cubic lithium superoxide (space group Fd-3m)
functional: WC
volume per atom: 16 Å³/atom
measured: LiO2 (Fm-3m): volume 8.59 Å³/atom (diffraction)

trigonal Al2TiHf3C2 (space group P-3m1), +1.5% biaxial strain in the (0001) plane
functional: r²SCAN
volume per atom: 16 Å³/atom

trigonal ZrHf4Se10 (space group P-3m1), -1.2% biaxial strain in the (0001) plane
functional: MACE-MPA-0+D3(BJ) (machine-learned potential)
volume per atom: 24 Å³/atom

hexagonal Ru6MoW (space group P-6m2), +2% uniaxial strain along [0001]
functional: GGA-PBE
volume per atom: 14 Å³/atom

Mg2SnSiO6 (space group R3), +3.6% uniaxial strain along [0001]
functional: PBE+D3(BJ)
volume per atom: 10 Å³/atom

orthorhombic AlGaInP3 (space group Imm2)
functional: SevenNet-0 (machine-learned potential)
volume per atom: 23 Å³/atom

WMoMnB2 (space group Cmmm)
functional: SevenNet-l3i5 (machine-learned potential)
volume per atom: 11 Å³/atom

rhombohedral ZnHgSSe (space group R3m), -1.2% uniaxial strain along [0001]
functional: LDA
volume per atom: 22 Å³/atom